## Sn₃Ge₃Se₅Te [P4mm, no. 99]
DFT-r2SCAN results
mean atomic volume: 26.2 Å3/atom

## CdZnSe2 [P3m1]
PBEsol+D3(BJ) results
average electron effective mass: 0.07 m_0

## TaCo [R3̄m, no. 166]
EAM (force field) results
remark: doubtful: it relaxed to a cell whose proportions differ from the given one's by over 8%
bulk modulus B: 192 GPa

## Mo₃Pt₅ [Cmmm, no. 65]
MEAM (force field) results
remark: doubtful: it relaxed to a cell whose proportions differ from the given one's by over 8%
arithmetic mean of the Voigt and Reuss shear moduli: 77.38 GPa
Hill-averaged Young's modulus: 211.2 GPa
relative energy vs. the P4/mmm polymorph: -39.85 meV/atom
Poisson's ratio (Voigt–Reuss–Hill average): 0.364
aggregate compressional wave velocity VP: 4.527 km/s
aggregate shear-wave velocity VS: 2.092 km/s

## BaAgAlF₆ [P312, no. 149]
DFT-r2SCAN results
strong-absorption edge at α = 10 × 10⁴ cm⁻¹: 6.727 eV
reflectivity R(λ = 589 nm): 3.758 %
n(589 nm): 1.481
imaginary part of the refractive index at 589 nm: 0.000
n(193 nm): 1.698
imaginary part of the refractive index at 193 nm: 0.053

## monoclinic benzene (C₆H₆), at 1.5 GPa
DFT (LDA) results
remark: doubtful
hole eff. mass (directional harmonic avg.): 1.918 m_0

## Cd₂Zn₃SeSTe₃ [Cm, no. 8]
DFT-HSE06 results
remark: doubtful: it includes the strain energy of another functional's geometry
E_rel (reference: Cm ordering, 67% unlike pairs): -8.607 meV/atom

## Ti₂CoPtSi₂ [R3m, no. 160], on the lattice of Ti2CoNiSi2
OFR2 results
DOS within ~0.2 eV of EF: 0.515 states/eV per atom

## Ru₂RhNi₂Ga₅ [R3̄m, no. 166], -0.5% uniaxial strain along [0001]
rSCAN results
DOS within ~0.2 eV of EF: 0.387 states/eV per atom

## Sc₅RhZn₄ [P4/mmm, no. 123]
DFT-r2SCAN results
ρ: 5.409 g/cm³
⟨dNN⟩: 2.853 angstrom
lattice constant a: 3.292 angstrom
unit-cell parameter c: 16.70 angstrom
average distance from the Zn site to its 8 nearest neighbors: 2.877 angstrom

## SrCuMnGe₂ [I4̄m2, no. 119], +1% uniaxial strain along [001]
MACE-MPA-0 (machine-learned potential) results
mean atomic volume: 19.6 Å3/atom

## C₁₇H₂₂B₁₀ [P1̄, no. 2]
rVV10 results
remark: doubtful
lattice constant a: 6.754 angstrom
unit-cell parameter c: 12.59 angstrom
experiment: a = 6.971, b = 11.76, c = 12.98 Å (single crystal, 293 K, single-crystal X-ray diffraction, on the paper's own axes)

## Mo6SnGa [P4/mmm]
DFT (LDA) results
DOS within ~0.2 eV of EF: 0.963 states/eV per atom

## FeCo₂Sn [P4/mmm, no. 123]
DFT-r2SCAN results
net magnetization: 1.48 μ_B/atom
experiment: FeCo2Sn (Fm-3m): saturation moment per atom 1.295 μB (film, 5 K, magnetometry)

## Cd5SeTe4 [I-4]
Stillinger-Weber (force field) results
bulk modulus B: 45 GPa

## InAl5As4P2 [P3m1], at 2 GPa
DFT-HSE06 results
calculated minimum vertical band gap: 2.565 eV
median optical transition energy: 5.518 eV

## Mn₂FeCo [Amm2, no. 38], +1% biaxial strain in the (001) plane
MEAM (force field) results
mean atomic volume: 12.0 Å3/atom

## AgBiTe₂ [I4̄2d, no. 122]
SCAN results
remark: doubtful
average electron effective mass: 0.74 m_0

## Co₂P [Fm3̄m, no. 225]
SevenNet-l3i5 (machine-learned potential) results
Debye temperature from elastic constants: 457.3 K

## B2 NiAl [Pm-3m]
DFT-r2SCAN results
DOS within ~0.2 eV of EF: 0.399 states/eV per atom
⟨vF⟩: 7.578 10⁵ m/s

## Nb₂TaVGe₂ [Immm, no. 71]
DFT-r2SCAN results
ρ: 9.601 g/cm³
⟨dNN⟩: 2.632 angstrom
lattice constant a: 3.527 angstrom
unit-cell edge length b: 3.883 angstrom
unit-cell parameter c: 14.22 angstrom
average distance from the Nb site to its 5 nearest neighbors: 2.686 angstrom

## Al₃In₃P₂N₃Sb [Pmm2, no. 25], +0.5% biaxial strain in the (100) plane
MVS results
DOS within ~0.4 eV of EF: 0.194 states/eV per atom

## Ge₅Si₄C [Imm2, no. 44]
DFT (LDA) results
remark: doubtful: it includes the strain energy of another functional's geometry
formation energy per atom: 0.21 eV/atom

## C₄H₈N₃O₄P [P1, no. 1], at 4.5 GPa
HSE06+D3 results
mean atomic volume: 8.0 Å3/atom
experiment: C4H8N3O4P (P1) at ambient pressure: volume 9.61 Å³/atom (293 K, diffraction)